First-principles data

Formula, Space group, System, Method, Remark, Result, expt.
FeSi-type RuSi, P213, -, hybrid DFT (HSE06), -, calculated least direct gap 0.83 eV; calculated band gap with spin-orbit coupling 0.65 eV; density 8.35 g/cm³; energy above competing phases -105 meV/atom, "band gap 0.31 eV (activated resistivity), density 8.3 g/cm³ (cubic, T^4)"
GaCuEr2, P4/mmm, -, DFT (r2SCAN), -, shear modulus 43 GPa; Young's modulus 108 GPa, -
Lu3Tl, P63/mmc, (20-21) surface, DFT (r2SCAN), -, work function 3.51 eV, -
Sc3CsTe4, P-3m1, -, DFT (r2SCAN), -, formation energy -1.40 eV/atom, -
corundum-type In2O3, R-3c, carriers: electrons, "full matrix elements in PBEsol, on HSE06's bands", -, electron mobility from full matrix elements 480 cm²/(V s), -
IrNi3La2, R-3m, "neutral La vacancy (VLa), lanthanum-rich environment", DFT (r2SCAN), -, formation energy 0.39 eV, -
(20-1)-oriented Ge5Te7 surface, C2/m, -, r2SCAN+rVV10, perhaps lowered by a distortion, surface energy 0.25 J/m2, -
Ge3Te4, R-3m, -, r2SCAN+D4, -, "barrier to sliding 1.39 meV/Å²; barrier to sliding, at the harder gap if there are two 1.39 meV/Å²", -
ScFe2Se4, P-1, -, DFT (r2SCAN), -, formation energy -0.88 eV/atom, -
ZnBaAsF, P4/nmm, -, DD-RSH-CAM with spin-orbit coupling, -, calculated excess of the least direct gap over the band gap by DD-RSH-CAM 0.00 eV, -
Ga3Nb2Hf3, P63/mcm, -, DFT (r2SCAN), −3.05 eV and −3.23 eV on other faces, adsorption energy of F by r2SCAN -3.02 eV, -
Pd4Au3Al, I4/mmm, (114) surface, DFT (r2SCAN), -, work function 5.05 eV, -